First-principles data

MgZn2O3 (P3m1, trigonal), ε_[0001] = +1%, uniaxial by PBEsol => S-wave velocity of the polycrystalline material 2.952 km/s, Debye temperature from elastic constants 434.0 K
Cs2SnBr5Cl (I4mm, tetragonal) by PET-OMat-S (machine-learned potential) => S-wave velocity of the polycrystalline material 0.995 km/s, Debye temperature from elastic constants 97.42 K
Mg5Cd (P-62m, hexagonal) by PET-OMAD-S (machine-learned potential) => S-wave velocity of the polycrystalline material 2.551 km/s, Debye temperature from elastic constants 304.3 K
VWN2 (Imm2, orthorhombic) by r2SCAN => S-wave velocity of the polycrystalline material 4.608 km/s, Debye temperature from elastic constants 721.1 K
RbK3Br4 (Pm-3m) by PBEsol => S-wave velocity of the polycrystalline material 1.617 km/s, Debye temperature from elastic constants 161.6 K
tetragonal platinum(II) sulfide, ε_[001] = -2.25%, uniaxial by PBEsol => S-wave velocity of the polycrystalline material 1.737 km/s, Debye temperature from elastic constants 222.5 K
ordered Al0.5Ga0.5Sb (P-4m2, tetragonal) by PET-OMAD-S (machine-learned potential) => S-wave velocity of the polycrystalline material 2.385 km/s, Debye temperature from elastic constants 257.3 K
Ga2AlP2As (I-4m2, tetragonal) by LDA => S-wave velocity of the polycrystalline material 3.453 km/s, Debye temperature from elastic constants 415.7 K
anatase-type tin dioxide by PBEsol => S-wave velocity of the polycrystalline material 2.880 km/s, Debye temperature from elastic constants 402.5 K; vs measured: SnO2 (rutile, P42/mnm): transverse speed of sound = 3.84 km/s, Debye temperature = 563 K
Ta2VB6 (R-3m) by PET-OMAD-S (machine-learned potential) => S-wave velocity of the polycrystalline material 4.524 km/s, Debye temperature from elastic constants 722.9 K
NbPt2 (Immm, orthorhombic) by PBEsol => S-wave velocity of the polycrystalline material 2.685 km/s, Debye temperature from elastic constants 358.2 K
ordered Sn0.5Si0.5O2 (I41md, tetragonal) by PBEsol => S-wave velocity of the polycrystalline material 4.043 km/s, Debye temperature from elastic constants 623.9 K
SrGaSiH (P3m1), +1% biaxial strain in the (0001) plane by PBEsol => S-wave velocity of the polycrystalline material 3.228 km/s, Debye temperature from elastic constants 401.8 K
NbMo (Pm-3m) by PBEsol => S-wave velocity of the polycrystalline material 3.014 km/s, Debye temperature from elastic constants 397.4 K; vs measured: Nb0.5Mo0.5 (alloy, bcc, Im-3m): Debye temperature = 380 K (calorimetric)
ordered Na0.25Li0.75I (Pm-3m, cubic) by PBEsol => S-wave velocity of the polycrystalline material 1.761 km/s, Debye temperature from elastic constants 192.2 K
YLuNi2Sb2 (P-4m2, tetragonal) by PBEsol => S-wave velocity of the polycrystalline material 2.746 km/s, Debye temperature from elastic constants 333.3 K
ordered Ga0.5Al0.5N (P4/mmm, tetragonal), ε_[110] = +1.5%, uniaxial by PBEsol => S-wave velocity of the polycrystalline material 5.561 km/s, Debye temperature from elastic constants 880.7 K
wurtzite boron phosphide by PBEsol => S-wave velocity of the polycrystalline material 7.382 km/s, Debye temperature from elastic constants 1066 K; vs measured: BP (F-43m): Debye temperature = 985 K
ordered Cs0.5K0.5I (P4/mmm, tetragonal) by PBEsol => S-wave velocity of the polycrystalline material 1.186 km/s, Debye temperature from elastic constants 106.7 K
In2GaN3 (P-3m1, trigonal), biaxially strained by +1% in the (0001) plane by PBEsol => S-wave velocity of the polycrystalline material 3.194 km/s, Debye temperature from elastic constants 468.8 K
ordered In0.5Al0.5N (R3m, rhombohedral) by PBEsol => S-wave velocity of the polycrystalline material 3.693 km/s, Debye temperature from elastic constants 524.3 K
Cu3ScGa2O6 (C2/m, monoclinic) by PBEsol => S-wave velocity of the polycrystalline material 3.058 km/s, Debye temperature from elastic constants 453.5 K
gallium antimonide-I, biaxially strained by -3.6% in the (001) plane by PBEsol => S-wave velocity of the polycrystalline material 2.326 km/s, Debye temperature from elastic constants 256.3 K; vs measured: unstrained GaSb (F-43m): transverse speed of sound = 2.52 km/s; unstrained GaSb (zincblende, F-43m): Debye temperature = 266.1 K (from elastic constants, referred to 0 K)
ordered Ba0.5Sr0.5Al4 (Cmmm, orthorhombic) by PBEsol => S-wave velocity of the polycrystalline material 2.927 km/s, Debye temperature from elastic constants 344.8 K
ordered Sc0.5Ga0.5N (R-3m, rhombohedral), biaxially strained by -0.5% in the (0001) plane by PBEsol => S-wave velocity of the polycrystalline material 4.359 km/s, Debye temperature from elastic constants 668.0 K
YLuV2O8 (I-4m2, tetragonal) by LDA => S-wave velocity of the polycrystalline material 3.208 km/s, Debye temperature from elastic constants 463.1 K
ordered Na0.5Li0.5Br (P4/mmm, tetragonal) by PBEsol => S-wave velocity of the polycrystalline material 2.076 km/s, Debye temperature from elastic constants 240.4 K
GeSi3 (R3m) by PBEsol => S-wave velocity of the polycrystalline material 4.341 km/s, Debye temperature from elastic constants 521.6 K
TaPd2 (Immm, orthorhombic) by PBEsol => S-wave velocity of the polycrystalline material 2.466 km/s, Debye temperature from elastic constants 332.0 K
Hf3ScB8 (P6/mmm, hexagonal) by PBEsol => S-wave velocity of the polycrystalline material 5.174 km/s, Debye temperature from elastic constants 790.1 K
ordered Ta0.5Nb0.5 (Pm-3m, cubic) by PET-OMAD-S (machine-learned potential) => S-wave velocity of the polycrystalline material 1.249 km/s, Debye temperature from elastic constants 162.6 K; vs measured: Ta0.5Nb0.5 (alloy, Im-3m): Debye temperature = 239 K (calorimetric, T³ term of normal-state heat capacity)
BaPb3F8 (Pm-3m, cubic) by PET-OMAD-S (machine-learned potential) => S-wave velocity of the polycrystalline material 1.659 km/s, Debye temperature from elastic constants 214.0 K